{"formula": "rutile TiO₂", "xc": "LDA", "volume [Å³ per atom]": 10, "experimental value": "volume 10.39 Å³/atom (300 K, diffraction)"}
{"formula": "Ge₄SnSiN₈", "sg": "Pm, No. 6", "xc": "PBEsol", "volume [Å³ per atom]": 13}
{"formula": "Cd₄SSe₃", "sg": "P3m1, No. 156", "xc": "HSE06@PBE", "calculated maximum gap around the Fermi energy [eV]": 1.445, "calculated gap between the highest occupied and lowest unoccupied levels [eV]": 1.445}
{"formula": "Cu4Mn2SiGeS8", "sg": "Pm", "xc": "LDA", "remark": "doubtful: it includes the strain energy of another functional's geometry", "formation enthalpy [eV atom⁻¹]": -0.5}
{"formula": "tantalum niobium nitride Ta₂Nb₃N₅", "sg": "P6̄m2, No. 187", "case": "V_Nb⁰ (site 1 of 2), 40-atom supercell, referenced to the pure elements", "xc": "SevenNet-0 (machine-learned potential)", "defect formation enthalpy ΔHf [eV]": 1.5}
{"formula": "Na₄H₃F", "sg": "P4/mmm, No. 123", "case": "(110) surface plane, 7.1-Å-thick slab", "xc": "HSE06@PBE", "calculated Eg (direct) [eV]": 4.360}
{"formula": "HfSeS", "sg": "P3̄m1, No. 164", "case": "Zr_Hf (next to 6 Se), 1/12 substitution", "xc": "PBE+D3(BJ)", "cell parameter a [Å]": 3.656, "c [Å]": 23.67, "avg. dopant–NN distance (6 neighbors) [Å]": 2.672, "ΔV/V (per-atom volumes) [%]": 0.068}
{"formula": "Si4Ge3C", "sg": "P-43m", "case": "neutral C vacancy, 32-atom cell", "xc": "PBE", "mean outward relaxation of the nearest neighbours around the defect [Å]": -0.246, "largest displacement magnitude among host-lattice atoms [Å]": 1.766}
{"formula": "calcium fluoride CaF₂", "sg": "Pnma, No. 62", "xc": "HSE06@PBE", "calculated bandgap [eV]": 10.1, "experimental value": "CaF2 (Fm-3m): band gap 12.0 eV (approximate value)"}
{"formula": "PtNiGe2", "sg": "Pmn21", "case": "(100) surface, 3.6 Å film", "xc": "vdW-DF-cx", "remark": "doubtful: it includes the strain energy of another functional's geometry", "γ_surf [J m-2]": 1.2}
{"formula": "yttrium scandium gallium nitride Y₂ScGaN₄", "sg": "R3̄m, No. 166", "case": "Ca_Y, doped with 25% calcium", "xc": "vdW-DF-C09", "remark": "doubtful: a missing or small moment may come from starting with too little spin, or none", "calculated maximum gap around the Fermi energy [eV]": 0.701}
{"formula": "Sr₂MgB₂S₆", "sg": "C2/m, No. 12", "case": "(100) surface plane, 9.7-Å-thick slab", "xc": "PBEsol", "ionization energy [eV]": 4.4}
{"formula": "MgTiAgTl", "case": "(110) film, about 10 Å thick", "xc": "r²SCAN", "WF [eV]": 4.2}
{"formula": "tantalum molybdenum tungsten selenide Ta₂MoWSe₈", "sg": "Imm2, No. 44", "xc": "r²SCAN+rVV10", "N(E) within ~0.4 eV of EF [states/eV per atom]": 0.348}
{"formula": "Rh", "sg": "Fm-3m", "case": "(111) surface, 8.7 Å film", "xc": "PBE", "γ_surf [J m-2]": 2.0}
{"formula": "Na2CuTiS4", "sg": "P-6m2", "xc": "AM05", "N(E) within ~0.4 eV of EF [states/eV per atom]": 0.536}
{"formula": "scandium aluminum nitride Sc₃AlN₄", "sg": "Pm3̄m, No. 221", "xc": "MACE-MPA-0 (machine-learned potential)", "modulus of rigidity (Hill average) [GPa]": 159.1, "modulus of elasticity (Hill average) [GPa]": 383.1, "ΔE_mix vs. Fm3̄m ScN and Fm3̄m AlN [meV/atom]": 120.8, "Poisson's ratio (Hill)": 0.204, "aggregate compressional wave velocity VP [km s⁻¹]": 10.14, "polycrystalline shear wave velocity [km s⁻¹]": 6.186}
{"formula": "rock-salt LaS", "sg": "Fm3̄m, No. 225", "case": "(001) surface plane, 11.6-Å-thick slab", "xc": "PBEsol", "γ_surf [J m-2]": 0.7}
{"formula": "scandium tantalum oxide ScTaO₄", "sg": "C2/m, No. 12", "case": "(001) surface plane, 13.0-Å-thick slab", "xc": "PBEsol", "average nearest-neighbor distance [Å]": 1.930, "z_max − z_min of the slab's atomic positions [Å]": 11.36, "shortest interatomic distance [Å]": 1.816}
{"formula": "scandium tantalum carbide ScTaC₂", "sg": "R3̄m, No. 166", "case": "(112̄0) surface plane, 4.8-Å-thick slab", "xc": "PBE", "WF [eV]": 3.9}
{"formula": "Ta2O5", "sg": "Cmmm", "case": "(010) surface, 19.5 Å film", "xc": "PBEsol", "γ_surf [J m-2]": 0.7}
{"formula": "hexagonal VB₂", "case": "(112̄0) surface plane, 6.0-Å-thick slab", "xc": "PBE", "WF [eV]": 5.3, "experimental value": "VB2 (P6/mmm): work function 3.95 eV (thermionic emission)"}
{"formula": "Al₅P₃As₂", "case": "(100) slab, around 8 Å thick, {110} surface in the parent cubic setting, substitutional N on the outermost As sites", "xc": "PBEsol", "EA [eV]": 4.0}
{"formula": "Be₂Br₃Cl", "sg": "Cm, No. 8", "xc": "PET-OMAD-S+D3(BJ) (machine-learned potential)", "modulus of rigidity (Hill average) [GPa]": 7.98, "modulus of elasticity (Hill average) [GPa]": 19.83, "highest phonon frequency at q = 0 for the cell used in the calculation [1/cm]": 635.5, "ΔE_mix vs. Ibam BeBr₂ and Ibam BeCl₂ [meV/atom]": 1.776, "Poisson's ratio (Hill)": 0.243}
{"formula": "lithium copper bromide LiCuBr₂", "sg": "P4̄m2, No. 115", "xc": "HSE06", "calculated bandgap [eV]": 3.5}
{"formula": "lanthanum nickel silicide LaNiSi₂", "sg": "Cmcm, No. 63", "case": "(001) surface plane, 4.1-Å-thick slab", "xc": "r²SCAN", "average nearest-neighbor distance [Å]": 2.478, "z_max − z_min of the slab's atomic positions [Å]": 2.320, "shortest interatomic distance [Å]": 2.255}
{"formula": "hafnium zirconium niobium oxide HfZrNb₂O₈", "sg": "Pm, No. 6", "case": "V_O⁰ (next to 3 Nb and 1 Zr), 24 atoms/cell", "xc": "LDA", "N(E) within ~0.4 eV of EF [states/eV per atom]": 0.398}
{"formula": "MnCoSi", "sg": "Pnma", "case": "(010) surface, 7.1 Å film", "xc": "r²SCAN", "WF [eV]": 4.7}
{"formula": "barium calcium zirconium oxide BaCaZr₂O₆", "sg": "Imm2, No. 44", "xc": "PBE", "formation enthalpy [eV atom⁻¹]": -3.2}
{"formula": "TaC", "sg": "I4/mmm", "case": "N substituting for C, under -1.6% of biaxial strain in the (001) plane, 1 in 16", "xc": "PBE", "N(E) within ~0.4 eV of EF [states/eV per atom]": 0.294}
{"formula": "RuSeTe", "sg": "Pmn2₁, No. 31", "xc": "PBE", "remark": "doubtful", "total (electronic + ionic) dielectric constant": 27}
{"formula": "MoWPt4NiSi5", "sg": "Pm", "xc": "PBEsol", "formation enthalpy [eV atom⁻¹]": -0.5}